Computed values

[PBEsol] Sn2GeSiO8 (P2, No. 3), Sb-on-Ge substitution, 1 in 4: lattice constant a = 4.556 Å, lattice constant b = 5.509 Å, lattice constant c = 4.971 Å, mean distance from the doped site to its 6 nearest neighbours = 1.991 Å, change in volume per atom = 2.830 %
[PBE] MgZnW2O8 (P2, No. 3), Cl-on-O substitution (site 3 of 4), 1 in 16: lattice constant a = 4.816 Å, lattice constant b = 5.831 Å, lattice constant c = 5.147 Å, mean distance from the doped site to its nearest neighbour = 2.372 Å, change in volume per atom = 5.798 %
[PBEsol] In2NAs (R3m, No. 160): lattice constant a = 3.859 Å, lattice constant c = 19.76 Å
[PBE+D3(BJ)] BiAsSeTe2 (R3m): lattice constant a = 4.119 Å, lattice constant c = 28.82 Å
[PBE] TiTa2Co9 (Cmmm): lattice constant a = 5.110 Å, lattice constant b = 15.33 Å, lattice constant c = 3.614 Å, density = 11.03 g/cm³, mean distance to the nearest neighbour = 2.536 Å, mean distance from Ta to its 12 nearest neighbours = 2.562 Å
[r2SCAN] θ-TaN (P-6m2, No. 187): lattice constant a = 2.940 Å, lattice constant c = 2.889 Å, density = 14.96 g/cm³, mean distance to the nearest neighbour = 2.229 Å, mean distance from Ta to its 6 nearest neighbours = 2.229 Å [experimental value: a = 2.94, c = 2.89 Å (single crystal, single-crystal XRD); TaN (hexagonal, P-62m): density 14.1 g/cm³ (directly measured, not X-ray density)]
[PBEsol] W2CoNi (Pmmm, No. 47): lattice constant a = 2.645 Å, lattice constant b = 3.680 Å, lattice constant c = 5.277 Å, density = 15.69 g/cm³, mean distance to the nearest neighbour = 2.617 Å, mean distance from W to its 12 nearest neighbours = 2.629 Å
[r2SCAN] monoclinic CaC2-II: lattice constant a = 6.607 Å, lattice constant b = 4.172 Å, lattice constant c = 7.342 Å, density = 2.196 g/cm³, mean distance to the nearest neighbour = 1.692 Å, β of the conventional cell = 106.7 ° [experimental value: a = 6.6, b = 4.19, c = 7.31 Å (83 K, on the paper's own axes), density 2.17 g/cm³ (II, X-ray density)]
[r2SCAN] Ga2PSb (P3m1, No. 156), Mg-on-Ga substitution (next to 3 P and 1 Sb), 1 in 18: lattice constant a = 4.075 Å, lattice constant c = 6.811 Å, mean distance from the doped site to its 4 nearest neighbours = 2.612 Å, change in volume per atom = 0.468 %
[r2SCAN] HfAl2 (Fd-3m, No. 227), Au-on-Al substitution, 25% Au: lattice constant a = 7.441 Å, mean distance from the doped site to its 6 nearest neighbours = 2.615 Å, change in volume per atom = 0.651 %
[PBEsol] Al2CS (R3m, No. 160): lattice constant a = 3.433 Å, lattice constant c = 18.04 Å
[PBEsol] NbMoCo4 (F-43m, No. 216): lattice constant a = 6.596 Å
[PBEsol] PtBi2 (I4/mmm, No. 139): lattice constant a = 3.397 Å, lattice constant c = 12.65 Å, density = 13.95 g/cm³, mean distance to the nearest neighbour = 2.959 Å, shortest distance between two atoms = 2.959 Å [experimental value: PtBi2 (pyrite, Pa-3): density 13.526 g/cm³ (298 K)]
[r2SCAN] HfZrN2 (P-3m1, No. 164): lattice constant a = 3.159 Å, lattice constant c = 10.91 Å
[r2SCAN] fluorite-type Al2Cu, Ge-on-Al substitution, 25% Ge: lattice constant a = 5.736 Å, mean distance from the doped site to its 4 nearest neighbours = 2.490 Å, change in volume per atom = 0.170 %
[PBEsol] Sn2Ge3Si3 (P3m1, No. 156), Bi-on-Sn substitution (next to 1 Ge and 3 Si), 1 in 8: lattice constant a = 4.119 Å, lattice constant c = 13.46 Å, mean distance from the doped site to its 4 nearest neighbours = 2.684 Å, change in volume per atom = 1.130 %
[PBEsol] FeCoPd (Imm2, No. 44): lattice constant a = 2.630 Å, lattice constant b = 3.470 Å, lattice constant c = 8.084 Å
[r2SCAN] In3AlN4 (Pm, No. 6), Si-on-Al substitution, 1 in 4: lattice constant a = 5.570 Å, lattice constant b = 3.402 Å, lattice constant c = 5.981 Å, mean distance from the doped site to its 4 nearest neighbours = 1.808 Å, change in volume per atom = -0.105 %
[PBEsol] ScGaAl2O6 (R3): lattice constant a = 4.979 Å, lattice constant c = 13.24 Å
[r2SCAN] Si4CGe3 (R3m, No. 160), Al-on-Si substitution (site 1 of 4), 6.25% Al: lattice constant a = 3.722 Å, lattice constant c = 37.13 Å, mean distance from the doped site to its 4 nearest neighbours = 2.382 Å, change in volume per atom = 0.345 %
[PBE] LiAg3Pd2H4 (Amm2): lattice constant a = 4.585 Å, lattice constant b = 4.586 Å, lattice constant c = 10.86 Å, density = 7.965 g/cm³, mean distance to the nearest neighbour = 1.836 Å, shortest distance between two atoms = 1.689 Å
[r2SCAN] Zn2SiGeAs4 (I-4), Bi substituting for Ge, 1 in 4: lattice constant a = 5.680 Å, lattice constant c = 11.21 Å, mean distance from the doped site to its 4 nearest neighbours = 2.747 Å, change in volume per atom = 2.765 %
[rev-vdW-DF2] GaSBr (Pmmn, No. 59): lattice constant a = 3.553 Å, lattice constant b = 5.085 Å, lattice constant c = 7.638 Å, density = 4.372 g/cm³, mean distance to the nearest neighbour = 2.460 Å, mean spacing of the layers = 7.638 Å
[PBEsol] HfTiN2 (P4/mmm, No. 123), P-on-N substitution (next to 2 Hf and 4 Ti), 25% P: lattice constant a = 3.214 Å, lattice constant c = 4.605 Å, mean distance from the doped site to its 6 nearest neighbours = 2.338 Å, change in volume per atom = 13.69 %
[r²SCAN+D3(BJ)] Bi5SbSe4Te5 (P3m1, No. 156), I-on-Se substitution (site 3 of 4), 25% I: lattice constant a = 4.371 Å, lattice constant c = 30.05 Å, mean distance from the doped site to its 3 nearest neighbours = 3.214 Å, change in volume per atom = 4.252 %
[r²SCAN+D3(BJ)] TiSn2S3Se3 (P3m1): lattice constant a = 3.656 Å, lattice constant c = 18.06 Å
[PBEsol] CsAs4F13 (I-4, No. 82), S-on-F substitution (site 2 of 4), 1 in 26: lattice constant a = 10.10 Å, lattice constant c = 6.488 Å, mean distance from the doped site to its nearest neighbour = 2.254 Å, change in volume per atom = 7.521 %
[PBEsol] In2GaN3 (Cm), Pb substituting for Ga (site 2 of 2), 25% Pb: lattice constant a = 12.77 Å, lattice constant b = 3.470 Å, lattice constant c = 8.210 Å, mean distance from the doped site to its 4 nearest neighbours = 2.240 Å, change in volume per atom = 4.467 %
[PBEsol] ZrTiAs2 (P-6m2, No. 187), Si-on-As substitution (next to 6 Zr), 1 in 16: lattice constant a = 3.693 Å, lattice constant c = 12.40 Å, mean distance from the doped site to its 6 nearest neighbours = 2.730 Å, change in volume per atom = -0.002 %
[PBEsol] Zr3CN2 (I4/mmm, No. 139): lattice constant a = 3.241 Å, lattice constant c = 13.83 Å, density = 7.172 g/cm³, mean distance to the nearest neighbour = 2.283 Å, shortest distance between two atoms = 2.275 Å
[PBE] tetragonal PbTiO3 (P4mm), N substituting for O (1-fold site), 5.56% N: lattice constant a = 3.830 Å, lattice constant c = 4.760 Å, mean distance from the doped site to its nearest neighbour = 1.824 Å, change in volume per atom = -0.852 %
[PBE+D3(BJ)] Hf2SSe3 (P3m1), I substituting for S, 1 in 4: lattice constant a = 3.695 Å, lattice constant c = 12.34 Å, mean distance from the doped site to its 3 nearest neighbours = 2.940 Å, change in volume per atom = 2.902 %